compound & symmetry & functional & volume [Å³/atom] & experiment \\
\hline
α-SnO & P4/nmm & r2SCAN+D3 & 17.2 & volume = 17.46 Å³/atom (diffraction) \\